How well do first-principles methods describe K14ZnGe16 (Pmn21)?

Volume
- calculated, r2SCAN: 32.31 Å³/atom
- measured: 31.89 Å³/atom (150 K, diffraction)